Simulation summary

DFT-r2SCAN gives YAlTaNbO8 (space group P2) a ΔHf of -3.3 eV atom⁻¹. PET-OMat-S (machine-learned potential) gives MnFe2Pt3 (space group P2/m) a ΔHf of -0.3 eV atom⁻¹. LAK gives tetragonal Sr2ZrTiO6 (space group P4/mmm, #123) (remark: doubtful: it includes the strain energy of another functional's geometry) a ΔHf of -3.5 eV atom⁻¹. RPBE gives VPtSe4 (space group C2/m) (remark: doubtful: it includes the strain energy of another functional's geometry) a ΔHf of -0.4 eV atom⁻¹. SevenNet-l3i5 (machine-learned potential) predicts that tetragonal ZrHfO4 (space group P-4m2, #115) has a ΔHf of -3.4 eV atom⁻¹. r2SCAN+D3(BJ)-ATM gives Ga2NP (space group P3m1) a ΔHf of 0.0 eV atom⁻¹. DFT-PBEsol gives orthorhombic Ta3CN2 (space group Amm2, #38) a ΔHf of -1.0 eV atom⁻¹. DFT (LDA) predicts that trigonal Ti3V3C4Si2 (space group P3m1, #156) (remark: doubtful: it includes the strain energy of another functional's geometry) has a ΔHf of -0.8 eV atom⁻¹. DFT-PBE gives L12 Fe3Pt (space group Pm-3m) a ΔHf of -0.1 eV atom⁻¹. PBE+D3(BJ) predicts that hexagonal TiReS4 (space group P-6m2, #187) has a ΔHf of -0.8 eV atom⁻¹. DFT-PBE predicts that K5NaSe3 (space group P-62m) has a ΔHf of -0.9 eV atom⁻¹. MACE-MPA-0 (machine-learned potential) gives As4SeS (space group P-3m1) (remark: doubtful: it includes the strain energy of another functional's geometry) a ΔHf of 0.0 eV atom⁻¹. DFT-PBEsol gives trigonal MgZnSSe (space group P3m1, #156) a ΔHf of -1.0 eV atom⁻¹. SevenNet-0 (machine-learned potential) gives tetragonal Hf2SnO6 (space group I4/mmm, #139) a ΔHf of -2.8 eV atom⁻¹. DFT-PBE predicts that HfTiO4 (space group R-3m) (remark: doubtful: it includes the strain energy of another functional's geometry) has a ΔHf of -3.1 eV atom⁻¹. Experiment gives HfTiO4 (orthorhombic alpha-PbO2 type, disordered, Pbcn) a formation enthalpy of -3.513 eV/atom (powder, 298 K, oxide-melt solution calorimetry with tabulated oxide enthalpies). PET-OMAD-S (machine-learned potential) predicts that Ru4SnSi3 (space group R3) has a ΔHf of -0.5 eV atom⁻¹.